First-principles data

HSEsol predicts that a two-dimensional (2D) nanosheet of TiZrPt2S8 (lattice fixed to that of Hf2ZrTiS8) has a computed minimum direct energy gap of 1.707 eV.
DFT (PBEsol) gives rock-salt TaC (Fm-3m) (at 3 GPa) an a of 4.431 Å, a mass per unit volume of 14.73 g cm⁻³, a nearest-neighbor distance averaged over all atoms of 2.215 Å and a mean Ta-site bond distance (CN = 6) of 2.215 Å. Experiment gives TaC (B1 (NaCl type), Fm-3m) at ambient pressure a = 4.453 Å. Experiment gives TaC (NaCl type, Fm-3m) at ambient pressure a density of 14.5 g/cm³ (X-ray density).
DFT (PBEsol) gives cubic double perovskite GaSr2SbO6 a computed minimum direct energy gap of 1.025 eV.
DFT (PBE) gives RuHfSe4 (P4/mmm, tetragonal) an atomic volume of 21.1 Å³ per atom.
PET-OMAD-S (machine-learned potential) predicts that Al2InAs3 (P3m1, trigonal) (lattice fixed to that of InAl2Sb3) has a Hill-averaged shear modulus GH of 25.82 GPa, a polycrystalline Young's modulus (Hill) of 53.51 GPa, an elastic tensor component C11 of 54.71 GPa, an elastic tensor component C12 of 2.47 GPa, an elastic tensor component C13 of 0.03 GPa and an elastic tensor component C33 of 58.57 GPa.
MACE-MPA-0 (machine-learned potential) gives AlGa2In2N5 (Imm2, orthorhombic) ((001) in-plane biaxial strain of +1%) a strain-induced change in total energy of 1.446 meV atom⁻¹ and a mean in-plane stress σ∥ (positive = tensile) of 1.754 GPa.
WC gives AlInSc3N5 (C2/c, monoclinic) (remark: doubtful: it includes the strain energy of another functional's geometry) a ΔHf of -1.40 eV per atom.
DFT (PBE) gives PbCdPt2Ce2 (Cm, monoclinic) ((001) in-plane biaxial strain of +1.5%) (remark: doubtful: the average over energy may be far from the value at the Fermi level itself, and can even change the other way) an average DOS within approximately ±0.2 eV of the Fermi level of 2.285 states/eV per atom and a spin polarisation near the Fermi level of 66.48 %.
GFN1-xTB (tight binding) predicts that SnSi5N8 (Pm, monoclinic) (remark: without LO-TO splitting) has a highest-frequency Γ mode without LO–TO splitting of 931 cm-1.
r2SCAN meta-GGA gives IrGe (Pnma, orthorhombic) ((001) in-plane biaxial strain of +1%) an a of 5.626 Å, a cell parameter along the b axis of 3.631 Å, a unit cell dimension c of 6.200 Å, a mass per unit volume of 13.89 g cm⁻³, a nearest-neighbor distance averaged over all atoms of 2.484 Å and a minimum first-shell coordination distance d_min of Ir of 2.484 Å. When IrGe (Pnma) is measured, a = 5.6, b = 3.494, c = 6.287 Å (295 K, powder X-ray diffraction, on the paper's own axes).
MACE-MPA-0 (machine-learned potential) gives Al2CuCo (P3m1, trigonal) an elastic tensor component C44 of 43.17 GPa.
DFT (PBE) predicts that AlGaInN3 (Cm, monoclinic) (strained +3.38% in shear between [001] and [010]) has a nearest-neighbor distance averaged over all atoms of 1.955 Å, a minimum first-shell coordination distance d_min of In of 2.106 Å and a maximum first-shell In–neighbour separation r_max of 2.176 Å.
PET-OMat-S+D3(BJ) (machine-learned potential) gives Li7NbAs4 (C2/c) a bulk modulus of 44 GPa.
DFT (PBEsol) predicts that BiVLi2O6 (R3, rhombohedral) ((0001) in-plane biaxial strain of -1%) has a strain-induced change in total energy of 2.015 meV atom⁻¹ and a mean in-plane stress σ∥ (positive = tensile) of -2.528 GPa.
DFT (PBE) predicts that NiAl3 (I4/mmm) has a computed bandgap energy of 0.00 eV. When NiAl3 (Pnma) is measured, the band gap is 0 eV (metallic, no gap).
DFT (PBE) gives ZnNiMn2 (P4/mmm, tetragonal) (uniaxial strain ∥ [100]: -1%) a unit cell dimension c of 6.154 Å, a mass per unit volume of 7.386 g cm⁻³, a nearest-neighbor distance averaged over all atoms of 2.552 Å, a minimum first-shell coordination distance d_min of Zn of 2.630 Å, a maximum first-shell Zn–neighbour separation r_max of 3.077 Å and an average lateral strain of 0.474 %.